Within PBE0, SiGe in P-6m2 is found to have a calculated smallest direct gap of 1.837 eV.
AlGa₂InO₆ in Cm, No. 8 (+1.5% biaxial strain in the (100) plane, other dimensions held) was studied in PBEsol, where its calculated smallest direct gap equals 1.748 eV.
SnCdSi₂O₇ in C2, No. 5 was studied in PBE0, where its calculated smallest direct gap equals 5.281 eV.
Sn₂Ge₂SSe₃ in Pm, No. 6 was studied in LDA (VWN), where its calculated smallest direct gap equals 0.779 eV.
Within B3LYP, niningerite (MgS) is found to have a calculated smallest direct gap of 5.188 eV.
As measured, C (Fd-3m) has a smallest direct gap of 7.12 eV (diamond, onset of direct absorption, natural diamond, optical absorption). Within PBE, diamond (C) is found to have a calculated smallest direct gap of 5.576 eV.
A 2D slab of Bi₂Te₂Se was studied in HSE06@PBE, where its calculated smallest direct gap equals 1.786 eV.
Within PBEsol, GeSiS₂Se₂ in C2, No. 5 (+0.5% uniaxial strain along [001]) is found to have a calculated smallest direct gap of 1.483 eV.
Al₃In₂P₄As in R3m, No. 160 was studied in PBEsol, where its calculated smallest direct gap equals 1.570 eV.
Experiment gives unstrained HfO2 (monoclinic, P21/c) a smallest direct gap of 5.61 eV (powder, 300 K, diffuse reflectance). t-HfO₂ (-1% biaxial strain in the (001) plane) was studied in HSE06@PBE, where its calculated smallest direct gap equals 6.561 eV.
WMo3S3Se5 in P3m1 was studied in PBE+D3(BJ), where its calculated smallest direct gap equals 0.428 eV.
Within PW91, a 2D slab of GeBi₂Te₄ (+3% biaxial strain in its plane) is found to have a calculated smallest direct gap of 1.096 eV.
In experiments on Ba2BiTaO6 (R-3), the band gap is 3.2 eV (film, 40 nm, optical absorption). cubic Ba2BiTaO6 in Fm-3m (-1.5% uniaxial strain along [001]) was studied in LDA, where its calculated smallest direct gap equals 2.496 eV.
Within LDA, PBr₃ in P6₃, No. 173 (+0.5% biaxial strain in the (0001) plane) is found to have a calculated smallest direct gap of 2.942 eV.
In the lab, InP (P63mc) shows a band gap of 1.42 eV (nanostructure, 300 K, photoluminescence). wurtzite InP in P63mc was studied in PBEsol, where its calculated smallest direct gap equals 0.636 eV.
Experiment gives Al0.5In0.5N (alloy, wurtzite, P63mc) an optical gap of 2.56 eV (film, sputtered on sapphire, degenerate n-type 10^20-10^21 cm-3, Burstein-Moss shifted). Within r²SCAN, InAlN2 in P3m1 is found to have a calculated smallest direct gap of 1.380 eV.
As measured, unstrained SiO2 (P42/mnm) has an optical gap of 8.75 eV (single crystal, 290 K, optical absorption threshold). SiO2 in I-4 (-0.75% biaxial strain in the (110) plane) was studied in HSE06@PBE, where its calculated smallest direct gap equals 7.488 eV.
Within AM05, YLuO3 in P3m1 (-1% biaxial strain in the (11-20) plane) is found to have a calculated smallest direct gap of 4.151 eV.
Experimentally, unstrained TiO2 (anatase, I41/amd) has a smallest direct gap of 3.5 eV. TiO₂ in P6₂22, No. 180 (-4.5% biaxial strain in the (11-20) plane, other dimensions held) was studied in HSE06, where its calculated smallest direct gap equals 5.664 eV.
A sheet of InS was studied in PBE, where its calculated smallest direct gap equals 1.731 eV.
Experiment gives MgGeN2 (Pna21) a band gap of 4.28 eV (film, optical transmittance). MgGeN₂ in R3m, No. 160 (+0.75% biaxial strain in the (0001) plane) was studied in HSE06@PBE, where its calculated smallest direct gap equals 1.381 eV.
Within PBEsol+D3, Cd2SSe in P3m1 is found to have a calculated smallest direct gap of 0.852 eV.
Mo2SSe2Te in P3m1 (+2.25% shear strain between [11-20] and [0001]) was studied in MS2, where its calculated smallest direct gap equals 0.755 eV.
Experimentally, MgZn3O4 (alloy, P63mc) has a band gap of 3.83 eV (film, optical absorption). Within GLLB-SC, MgZn3O4 in Cc (-2% biaxial strain in the (001) plane) is found to have a calculated smallest direct gap of 3.243 eV.